Simulation summary

Zr3TiO8 (space group I-42m, tetragonal) by MACE-MPA-0 (machine-learned potential) => heat of formation -3.4 eV/atom
IrWO5 (space group Amm2, orthorhombic) by r2SCAN (remark: doubtful: it includes the strain energy of another functional's geometry) => heat of formation -1.5 eV/atom
Nb2GeSn (space group P-6m2, hexagonal) by PBE => heat of formation -0.1 eV/atom
3C-carborundum by PBE+D3 (remark: doubtful: it includes the strain energy of another functional's geometry) => heat of formation -0.3 eV/atom; vs experiment: formation enthalpy = -62.7 kJ/mol (3C, 298 K)
In4PSb2As (space group Pm, monoclinic) by PBEsol => heat of formation -0.1 eV/atom
Pd6Si2Ge (space group P-62c, hexagonal) by SevenNet-0 (machine-learned potential) => heat of formation -0.6 eV/atom
InAgOTe (space group P3m1, trigonal) by MACE-MPA-0 (machine-learned potential) (remark: doubtful: it relaxed to a cell whose proportions differ from the given one's by over 8%) => heat of formation -0.5 eV/atom
Cd2Zn2S3Se (space group P3m1) by PBE+D3 (remark: doubtful: it includes the strain energy of another functional's geometry) => heat of formation -0.7 eV/atom
CoPtPdMn (space group Pmmm, orthorhombic) by PET-OMat-S (machine-learned potential) (remark: not the ground state) => heat of formation -0.2 eV/atom
WNbSi4 (space group Cmmm, orthorhombic) by PBE => heat of formation -0.4 eV/atom
CaHfAg7Hg3 (space group Pm, monoclinic) by PBEsol => heat of formation -0.1 eV/atom
WPt3Te8 (space group Imm2) by rev-vdW-DF2 => heat of formation 0.0 eV/atom
PbSnSe3 (space group R3m, rhombohedral) by rev-vdW-DF2 => heat of formation -0.4 eV/atom
HfWTaC3 (space group P3m1, trigonal) by PBEsol => heat of formation -0.6 eV/atom
InNi2Sb (space group P-6m2, hexagonal) by PBE => heat of formation -0.2 eV/atom
AuCu3-type YSn3 by PET-OMat-S (machine-learned potential) => heat of formation -0.4 eV/atom; vs experiment: formation enthalpy = -209.2 kJ/mol (calorimetry)
K3Li3PAs (space group R3m, rhombohedral) by PBEsol => heat of formation -0.5 eV/atom
tetragonal WO3 (space group P4/ncc) by revTPSS => heat of formation -2.0 eV/atom; vs experiment: WO3 (P21/c): formation enthalpy = -842.9 kJ/mol
ZrHfSi2 (space group P2_1/m, monoclinic) by r2SCAN => heat of formation -0.9 eV/atom
Y4Sb2Te3 (space group P-43m, cubic) by SCAN (remark: doubtful: it includes the strain energy of another functional's geometry) => heat of formation -0.9 eV/atom
Ag3Cu2NiAl2 (space group Amm2, orthorhombic) by PET-OMat-S (machine-learned potential) => heat of formation -0.1 eV/atom
Mn4Co3O8 (space group C2/m, monoclinic) by PBE+U => heat of formation -1.7 eV/atom
ZrSiC2 (space group P3m1), P3m1 order with 38% unlike pairs by MACE-MPA-0 (machine-learned potential) => heat of formation 0.0 eV/atom
KLaTi2O6 (space group P4/mmm, tetragonal) by LDA => heat of formation -3.5 eV/atom
CdI2-type hafnium(IV) selenide by PBEsol (remark: doubtful: it includes the strain energy of another functional's geometry) => heat of formation -1.3 eV/atom
MgSn3O4 (space group Pmm2, orthorhombic) by MACE-MPA-0 (machine-learned potential) (remark: doubtful: it includes the strain energy of another functional's geometry) => heat of formation -1.6 eV/atom
Na2Bi2SO3 (space group Imm2, orthorhombic) by r²SCAN+D3(BJ) => heat of formation -1.3 eV/atom
Sr2GaTaO6 (space group P4/mcc) by r2SCAN (remark: doubtful: it includes the strain energy of another functional's geometry) => heat of formation -3.0 eV/atom
In2Ga2SbAs3 (space group Pm, monoclinic) by PET-OMat-S (machine-learned potential) => heat of formation -0.2 eV/atom
CuSnO2 (space group P4mm, tetragonal) by r2SCAN (remark: doubtful: it includes the strain energy of another functional's geometry) => heat of formation -0.9 eV/atom
Pb2SnTiO6 (space group Pmm2, orthorhombic) by PBE => heat of formation -1.8 eV/atom
MoPBr (space group P-6m2, hexagonal) by PET-OMat-S (machine-learned potential) (remark: doubtful: it includes the strain energy of another functional's geometry) => heat of formation 0.0 eV/atom